* FeMo$_{4}$ [I4/m, no. 87]: rMS-RPBEl (remark: doubtful: it includes the strain energy of another functional's geometry) ΔH$_{f}$ 0.1 eV/atom
* B1 yttrium mononitride: MS-B86bl ΔH$_{f}$ -1.7 eV/atom [observed: formation enthalpy = -71.5 kcal/mol, or -1.55 eV/atom (fcc, 298 K)]
* CaMgP$_{4}$Pb$_{2}$ [I$\bar{4}$, no. 82], superlattice with a 3 + 3 repeat: PET-OMAD-S+D3(BJ) (machine-learned potential) ΔH$_{f}$ 0.0 eV/atom
* ZrTa3Al2 [Fmm2]: DFT-LDA (remark: doubtful: it includes the strain energy of another functional's geometry) ΔH$_{f}$ -0.1 eV/atom
* InPd$_{3}$ [Pm$\bar{3}$m, no. 221]: hybrid DFT (HSE06) ΔH$_{f}$ -0.6 eV/atom [observed: InPd3 (I4/mmm): formation enthalpy = -212.6 kJ/mol (powder, 320 K, liquid-tin solution calorimetry)]
* AgAuBa$_{2}$In [Pmmm, no. 47], superlattice with a 1 + 1 repeat: MS-PBEl (remark: doubtful: it includes the strain energy of another functional's geometry) ΔH$_{f}$ -0.5 eV/atom
* Ti4NiPt [P4/nmm], 2 + 2 superlattice: PET-OMat-S (machine-learned potential) ΔH$_{f}$ -0.5 eV/atom
* MnCoFe2Al8 [P4/mmm], 1 + 1 superlattice: PET-OMat-S (machine-learned potential) ΔH$_{f}$ -0.3 eV/atom